La1 Zn2 (No. 191) (+1.5% shear strain between [1-100] and [0001]) was studied in PBE+D3, where its near-Fermi-level density of states (DOS, window half-width ≈ 0.2 eV) equals 0.842 states/eV per atom, its average v_F equals 3.980 10⁵ m/s, its E_strained − E_unstrained equals 0.294 meV atom⁻¹ and its shear stress τ equals 0.296 GPa.
Within DFT (PBEsol), Na2 Nb1 O6 Ta1 (No. 5) is found to have an average volume per atom of 13.5 Å3/atom.
Within DFT (PBEsol), N2 Si1 Zn1 (No. 156) (+0.5% uniaxial strain along [0001]) is found to have an average volume per atom of 10.5 Å3/atom.
In4AlP2Sb3 (Imm2) (+1% biaxial strain in the (001) plane) was studied in r2SCAN meta-GGA, where its maximum first-shell bond length around aluminum equals 2.674 Å and its strain along the (001) plane normal equals -1.099 %.
C1 Si7 (No. 25) was studied in GFN1-xTB (tight binding), where its frequency of the lowest Γ-point optical mode (negative values denote imaginary frequencies) equals 119.8 cm-1.
Hf8N5 (P-4m2) (+2.4% uniaxial strain along [001]) was studied in DFT (PBEsol), where its average volume per atom equals 14.1 Å3/atom.
Al2 Mg1 O6 Pb1 (No. 123) (at 1.5 GPa) was studied in DFT (PBEsol), where its near-Fermi-level density of states (DOS, window half-width ≈ 0.2 eV) equals 0.654 states/eV per atom.
Bi2 Ge1 Pb1 (No. 160) was studied in DFT (PBEsol), where its computed VBM–CBM gap equals 0.00 eV.
spinel NiCr₂O₄ (No. 227) (-0.75% uniaxial strain along [001]) was studied in BLYP, where its near-Fermi-level density of states (DOS, window half-width ≈ 0.4 eV) equals 0.485 states/eV per atom, its spin polarization near E_F equals 98.31 % and its maximum local spin moment equals 2.629 Bohr magnetons. As measured, unstrained NiCr2O4 (Fddd) has an ordered moment of 1.83 μB (for Ni, 2 K, neutron powder diffraction).
Within MACE-MPA-0 (machine-learned potential), As1 Ba2 Cl2 Cs1 (No. 187) (+1.5% uniaxial strain along [11-20]) is found to have an average volume per atom of 39.6 Å3/atom.
corundum-type Ti₂O₃ was studied in BLYP (remark: doubtful), where its near-Fermi-level density of states (DOS, window half-width ≈ 0.2 eV) equals 0.454 states/eV per atom.
La5 O9 Sc1 (No. 146) was studied in DFT (PBEsol), where its mass per unit volume equals 6.310 g/cm^3, its mean nearest-neighbor separation equals 2.262 Å, its lattice parameter along the a axis equals 6.637 Å, its length of lattice vector c equals 18.28 Å and its average nearest-neighbor distance at the 4-coordinate Sc site equals 2.018 Å.
Within PET-OMAD-S (machine-learned potential), Ge1 O4 Ti1 (No. 113) (-0.8% biaxial strain in the (001) plane) is found to have an average volume per atom of 9.8 Å3/atom.
Within DFT (PBE), Ba1 O6 Pb1 Sn2 (No. 121) (-3% biaxial strain in the (001) plane) is found to have a hole effective mass m_h* harmonically averaged over directions of 1.108 mₑ, an E_strained − E_unstrained of 20.60 meV atom⁻¹ and an average in-plane normal stress (+ tensile, − compressive) of -7.660 GPa.
Within DFT-LDA, Bi1 Cs3 (No. 225) (at 2 GPa) is found to have a computed VBM–CBM gap of 0.66 eV. In experiments on Bi1 Cs3 (phase not stated) at ambient pressure, the band gap is 0.5 eV.
Ge1 O4 Si1 (No. 14) (-1% uniaxial strain along [001]) was studied in DFT (PBE), where its hole effective mass m_h* harmonically averaged over directions equals 1.329 mₑ, its E_strained − E_unstrained equals 0.947 meV atom⁻¹ and its applied uniaxial stress (σ > 0 for tension) equals -3.122 GPa.